{"formula": "Nb3B4", "sg": "Immm", "xc": "mBEEF", "volume per atom [Å^3/atom]": 10.3, "expt.": "volume = 10.97 Å³/atom (diffraction)"}